{"formula": "trigonal MnVCS", "sg": "P3m1", "case": "+2.4% (0001) biaxial strain", "xc": "PBE", "average DOS within approximately ±0.2 eV of the Fermi level [states/eV per atom]": 0.666, "near-E_F spin polarization [%]": -22.93, "maximum site-projected spin moment [Bohr magnetons]": 2.314}
{"formula": "tetragonal lanthanum iron scandium oxide (La2FeScO6)", "sg": "P4/mmm", "xc": "MS2", "remark": "doubtful", "maximum site-projected spin moment [Bohr magnetons]": 0.873}
{"formula": "RuNiAl2", "sg": "P4/mmm", "case": "-0.8% biaxial strain in the (001) plane", "xc": "PBE", "remark": "without LO-TO splitting", "highest optical phonon frequency at Γ [1/cm]": 369}
{"formula": "LaLuGa2O6", "sg": "I-42m", "xc": "r²SCAN", "a [angstrom]": 5.386, "unit-cell edge length c [angstrom]": 7.726, "crystallographic density D_x [g/cc]": 8.141, "nearest-neighbor distance averaged over all atoms [angstrom]": 2.040}
{"formula": "monoclinic cadmium mercury telluride (Cd5Hg3Te8)", "sg": "Cm", "xc": "Stillinger-Weber (force field)", "bulk modulus K [GPa]": 42}
{"formula": "Y2Sc2AlN5", "sg": "R3m", "xc": "PW91", "remark": "doubtful: the gap is so narrow that the bands may be crossed or inverted", "calculated energy band gap [eV]": 0.1}
{"formula": "low quartz (silica)", "case": "at a pressure of 4.5 GPa", "lab value": "SiO2 (P42/mnm) at ambient pressure: optical gap 8.75 eV (single crystal, 290 K, optical absorption threshold)", "xc": "LDA", "calculated minimum vertical band gap [eV]": 6.261}
{"formula": "gamma-silicon nitride", "xc": "PBEsol", "total-energy difference E − E_P31c [meV per atom]": 77.41}